First-principles data

crystal & symmetry & case & experimental value & method & calculated band-gap energy [eV] \\
\hline
BeCdS$_4$Zn$_2$ & R3m, No. 160 & same cell size and shape as MgBeZn$_2$S$_4$ & - & HSE06 & 3.06 \\
BaS3 & Aea2 & - & BaS3 (P-421m): band gap = 2.51 eV (nanostructure, diffuse reflectance) & DD-RSH-CAM & 2.92 \\